{"formula": "hexagonal magnesium diboride", "xc": "r2SCAN meta-GGA", "compression modulus [GPa]": 155, "expt.": "bulk modulus 151 GPa (X-ray powder diffraction in diamond anvil cell)"}
{"formula": "h-BN-type magnesium monoxide", "xc": "DFT (PBEsol)", "remark": "doubtful: it includes the strain energy of another functional's geometry", "relative energy (rocksalt phase = 0) [meV/atom]": 64.49}
{"formula": "cubic germanium(II) telluride", "sg": "No. 225", "xc": "HSEsol", "calculated minimum direct energy gap [eV]": 0.590}
{"formula": "TaV2C3", "sg": "No. 187", "xc": "SevenNet-l3i5 (machine-learned potential)", "formation energy per atom [eV atom⁻¹]": -0.3}
{"formula": "Sc2InN3", "sg": "No. 12", "case": "-2.4% biaxial strain in the (001) plane", "xc": "SevenNet-0 (machine-learned potential)", "cell volume per atom [Å^3/atom]": 12}
{"formula": "CuNiSn2", "sg": "No. 164", "xc": "vdW-DF", "DOS within ~0.2 eV of EF [states/eV per atom]": 0.465, "mean carrier speed at the Fermi energy [10⁵ m/s]": 7.657}
{"formula": "zinc-blende SnGe", "case": "+3% biaxial strain in the (001) plane", "xc": "SCAN", "remark": "without LO-TO splitting", "highest phonon wavenumber at q = 0 (without LO–TO splitting) [cm-1]": 221}
{"formula": "SnPtS4", "sg": "No. 164", "case": "+1.5% biaxial strain in the (0001) plane", "xc": "rVV10", "reciprocal of the direction-averaged inverse hole effective mass [m₀]": 1.045}